First-principles data

| crystal | symmetry | system | method | remark | computed band gap [eV] | expt. |
|---|---|---|---|---|---|---|
| Co2TaY2 | Immm | - | DFT (LDA) | - | 0.00 | - |
| Hf2BiKO6 | R3 | - | hybrid DFT (HSE06) | - | 4.95 | - |
| CaO2 | I41/amd | - | hybrid DFT (HSE06) | doubtful | 1.22 | - |
| Ir7Hf | Fm-3m | - | hybrid DFT (HSE06) | - | 0.00 | - |
| CaBaNH | P63mc | uniaxial strain ε = -1.2% along [0001] | hybrid DFT (HSE06) | - | 2.73 | - |
| beta-MoMgO4 | C2/m | uniaxial strain ε = +3% along [100] | r2SCANh | - | 5.06 | unstrained MoMgO4 (C2/m): band gap 4.97 eV (single crystal, optical absorption edge) |
| In4Ga2Se5S | P3m1 | +2.4% uniaxial strain along [1-100] | B3PW91 | - | 1.32 | - |
| TiCu2BaS4 | I222 | at 3 gigapascals | hybrid DFT (HSE06) | - | 1.45 | - |
| Sc3CoGa3Ge2 | P-62m | +1.5% uniaxial strain along [1-100], other dimensions held | MS-B86bl | - | 0.00 | - |
| CsK2Cl3 | P-3m1 | - | TASK | - | 8.25 | - |
| AgAlSiS4 | C2 | - | LMBJ | - | 2.75 | - |
| NaLa2TaO6 | P21/c | -1% biaxial strain in the (001) plane | hybrid DFT (HSE06) | - | 5.76 | - |
| SrGeBr6 | R-3m | - | r2SCANh | - | 1.60 | - |
| CdPb4Se5 | R-3m | - | hybrid DFT (HSE06) | - | 0.89 | - |
| CsScS2 | P63/mmc | at 1 GPa | DD-RSH-CAM | - | 3.25 | - |
| Li2Si3O7 | Pbcm | - | DD-r2SCANH | - | 9.84 | - |
| NbSeS | P3m1 | - | r2SCAN+D3(BJ) | - | 0.00 | - |
| OsHBr2Cl4 | C2/m | (100)-plane biaxial strain: -3% | rev-vdW-DF2 | doubtful: the gap is so narrow that the bands may be crossed or inverted | 0.02 | - |
| LiAgScAlS4 | I-4 | on the lattice of LiAgAlGaS4 | DD-r2SCANH | - | 4.15 | - |
| NbZrCN | Pmma | (001)-plane biaxial strain: +1% | hybrid DFT (HSE06) | - | 0.00 | - |
| AlIn3Sc2N6 | P3m1 | under biaxial strain of +3.6% in the (0001) plane, other dimensions fixed | DD-r2SCANH | - | 2.21 | - |
| chlorothiazide form I (C7H6ClN3O4S2) | - | (001)-plane biaxial strain: +0.5% | DFT (LDA) | - | 3.43 | - |
| TeO2 | C2/c | +1.5% [100]/[010] shear strain | HSE06+D3 | - | 3.84 | unstrained TeO2 (α, P41212): optical gap 3.75 eV |
| SrInAgSSe2 | Cmcm | - | GW (G0W0@HSE06) | - | 1.15 | - |
| BaVAsO6 | P312 | - | hybrid DFT (HSE06) | - | 2.95 | - |
| ordered Ba0.25Sr0.75O | Pm-3m | - | LC-ωPBE | - | 9.26 | - |
| Bi2TeO6 | Cmce | at 9 gigapascals | hybrid DFT (HSE06) | - | 3.02 | - |
| Ru2ZrN | P4/nmm | - | vdW-DF2 | - | 0.00 | - |
| Sn2Te3 | P1 | - | sX-LDA | - | 0.45 | - |
| Mg2GeSiO6 | Cc | uniaxial strain ε = +1.2% along [001] | DFT (r2SCAN) | - | 4.07 | - |
| Mn2GeCl6 | C2/m | AFM ↑↓↑↓ | OFR2 | - | 2.52 | - |
| PdCoGe2Si2 | R-3m | - | r2SCAN-L | - | 0.00 | - |